compound  symmetry  case  experimental value  theory  remark  result
Nb2Sn3S10  C2/m  -  -  rev-vdW-DF2  -  direction-averaged hole mass mh (harmonic mean) 0.742 m_0
L12 TiPd3  Pm-3m  substitutional Li on the Ti site (Li_Ti), 1 out of 8  -  HSE06  doubtful: the average over energy may be far from the value at the Fermi level itself, and can even change the other way  mean density of states in a window of roughly ±0.4 eV centred on EF 0.169 states/eV per atom
BaSrAg2P2  P-3m1  substitutional Te on the P site (Te_P), 1 out of 8  -  r2SCAN+rVV10  -  substitution energy E_sub 0.1 eV
Mg2Sc3Ag  P4/mmm  neutral Mg-site vacancy (V_Mg), relative to the pure elements, supercell of 24 atoms  -  r2SCAN  -  formation energy 1.9 eV
ordered PtS1.25Te0.75  Pm  -  -  LDA  doubtful: it includes the strain energy of another functional's geometry  heat of formation -0.4 eV atom⁻¹
RbLi2AcSb2  C2/m  -  -  PBEsol  -  volume 31 A^3/atom
SnGeBi4Te8  -  substitutional Pb on the Bi site (Pb_Bi) (site 2 of 2) in a sheet, 1 out of 8  -  r2SCAN  -  cell length a 4.369 Å; lattice parameter b 7.625 Å; distance between the outermost atomic planes 11.19 Å; average distance from the dopant site to its 6 nearest neighbors 3.251 Å; ΔA_atom/A_atom -0.334 %
TiMoN  I4_1md  (110) slab, 7.4 Å slab  -  LDA  -  mean density of states in a window of roughly ±0.2 eV centred on EF 0.886 states/eV per atom
σ-nickel pyrophosphate  -  neutral O-site vacancy (V_O) (site 1 of 4), relative to the pure elements, supercell of 44 atoms  -  r2SCAN  not the ground state  formation energy 4.0 eV
In2CoNiSb2  R3m  (11-20) slab, 6.5 Å slab  -  r2SCAN  -  mean density of states in a window of roughly ±0.2 eV centred on EF 0.717 states/eV per atom
YPo  Fm-3m  -  a = 6.251 Å (diffraction)  r2SCAN  -  cell length a 6.337 Å; density 7.776 g cm⁻³; mean nearest-neighbour distance 3.168 Å; average distance d_avg from Y to the 6 nearest atoms 3.168 Å
RhBiS  P2_13  -  -  WC  -  photon energy at which the absorption coefficient reaches 10 μm⁻¹ 1.021 eV; optical reflectivity at a wavelength of 589 nm 50.04 %; refractive index n (λ = 589 nm) 3.875; imaginary part of the refractive index at 589 nm 2.694; refractive index n (λ = 193 nm) 1.603; imaginary part of the refractive index at 193 nm 1.738
BeAg2GeS4  I-4  substitutional Bi on the Ge site (Bi_Ge), 1 out of 4  -  HSE06  -  substitution energy E_sub 1.9 eV
La6Ag5Al  -  thin (010)-oriented layer, slab thickness ca. 8 Å, Miller indices {110} in the underlying cubic lattice, Zn substitution at the outermost Ag positions  -  HSE12s  -  theoretical band-gap energy 0.0 eV
Sc4C2F  R-3m  (11-20) slab, 6.6 Å slab  -  PBEsol  -  specific surface energy 1.8 J/m²
L10 NiCu  P4/mmm  Ag substituting for Ni, 1 in 16  -  LDA  -  mean density of states in a window of roughly ±0.4 eV centred on EF 1.486 states/eV per atom